Simulation summary

monoclinic Cs2ThAu2Te4 in #12 by PBEsol → lowest Γ-point phonon frequency excluding acoustic modes (imaginary reported as negative) 19.28 cm^-1
orthorhombic TaW2MoAs4 in #25 by HISS → DOS within ~0.2 eV of EF 0.401 states/eV per atom
trigonal Ti3PtSe8 in #164 by r2SCAN+D3(BJ) → mass density 6.135 g/cm3, average distance from each atom to its closest neighbor 2.540 Å, cell length a 3.588 Å, c 23.55 Å, Ti-site bond length averaged over the 6 nearest neighbours 2.558 Å
cubic SbRh3 in #221, +2.4% biaxial strain in the (001) plane, other dimensions held by PBEsol (remark: without LO-TO splitting) → highest phonon wavenumber at q = 0 (without LO–TO splitting) 212 cm^-1
tetragonal La2NiZnC in #123 by PBEsol → enthalpy of formation -0.2 eV atom⁻¹
monoclinic Sn2PbSiO8 in #12, on the lattice of Sn2GeSiO8 by r2SCAN → calculated band gap 2.0 eV
trigonal Lu3As2S in #164 by r2SCAN → electrical resistivity at 300 K 18 micro-ohm cm
ErHAt2 in P63/mmc by rVV10 → enthalpy of formation -1.1 eV atom⁻¹
orthorhombic Ti5Ga in #65 by PBEsol → enthalpy of formation -0.2 eV atom⁻¹
hexagonal BN in #187, at 4.5 GPa by HSE06 → calculated band gap 5.6 eV; vs measured: BN (P-6m2) at ambient pressure: optical gap 6.04 eV (deep-UV cryogenic micro-photoluminescence of the exciton)
monoclinic Y4Te3Se3S in #5 by r2SCAN → mass density 5.141 g/cm3, average distance from each atom to its closest neighbor 2.812 Å, cell length a 6.957 Å, unit-cell edge length b 14.00 Å, c 6.918 Å, conventional unit cell angle β 105.0 deg
orthorhombic perovskite LaYO3, +2.4% biaxial strain in the (001) plane by GW (G0W0@PBEsol) → calculated direct band gap 7.241 eV
Zr2HfN in Immm by LAK → DOS within ~0.2 eV of EF 0.415 states/eV per atom, average band velocity magnitude at EF 4.428 10⁵ m/s
KLiSe in P-6m2 by QSGW → calculated direct band gap 4.610 eV
monoclinic W2Mo2Te5Se3 in #6 by SevenNet-l3i5 (machine-learned potential) (remark: doubtful: it includes the strain energy of another functional's geometry) → enthalpy of formation -0.3 eV atom⁻¹
orthorhombic TaP in #62 by r2SCAN → DOS within ~0.2 eV of EF 0.373 states/eV per atom
trigonal SrMg5Sb4 in #164 by PET-OMat-S+D3(BJ) (machine-learned potential) → VRH shear modulus G 20.88 GPa, VRH Young's modulus 54.24 GPa, elastic constant C11 74.22 GPa, elastic constant C12 40.30 GPa, elastic constant C13 26.06 GPa, elastic constant C33 72.89 GPa
orthorhombic LaTi2PdRh in #42 by r2SCAN → mass density 7.244 g/cm3, average distance from each atom to its closest neighbor 2.691 Å, Rh–neighbour distance averaged over the 5 closest atoms 2.547 Å, Pd–neighbour distance averaged over the 5 closest atoms 2.613 Å
tetragonal CaZn3Al in #107 by PET-OMat-S (machine-learned potential) → VRH shear modulus G 17.92 GPa, VRH Young's modulus 48.32 GPa, elastic constant C11 77.14 GPa, elastic constant C12 34.71 GPa, elastic constant C13 44.41 GPa, elastic constant C33 76.34 GPa
anatase-type ZrO2, at 12 GPa by HSE06 → calculated band gap 5.7 eV; vs measured: ZrO2 (P21/c) at ambient pressure: band gap 5.5 eV
orthorhombic Ir2PtZn4 in #65 by HSE06 → calculated band gap 0.0 eV
rhombohedral Ca2BN2I in #166 by MS-B86bl → enthalpy of formation -1.2 eV atom⁻¹
tetragonal TiPt6Pd in #123, at 5 GPa by r2SCAN+SOC → mean atomic volume 15 Å³/atom
monoclinic Si3C in #12 by PBEsol → lowest Γ-point phonon frequency excluding acoustic modes (imaginary reported as negative) -55.14 cm^-1
hexagonal La2O3 in P-3m1, +3.6% shear strain between [0001] and [11-20] by DD-PBE0 → calculated band gap 5.7 eV; vs measured: unstrained La2O3 (P-3m1): band gap 6.0 eV (indirect, approximate)
tetragonal PtPdZn in #107 by r2SCAN → mean atomic volume 14 Å³/atom
orthorhombic Cs2PtS2 in #71 by WC → enthalpy of formation -1.1 eV atom⁻¹
trigonal GaBP2 in #156 by PET-OMAD-S (machine-learned potential) → lowest Γ-point phonon frequency excluding acoustic modes (imaginary reported as negative) 109.0 cm^-1
monoclinic Tl3In2Cl2Br3 in #8 by PBEsol → lowest Γ-point phonon frequency excluding acoustic modes (imaginary reported as negative) 26.29 cm^-1
tetragonal RbCo2P2 in #139, on the lattice of CsCo2P2 by HSE06 → calculated band gap 0.0 eV
tetragonal CaAuAgGe2 in #119 by PET-OMat-S (machine-learned potential) → enthalpy of formation -0.4 eV atom⁻¹
cubic TiCoPtCu in #216 by PBEsol → enthalpy of formation -0.4 eV atom⁻¹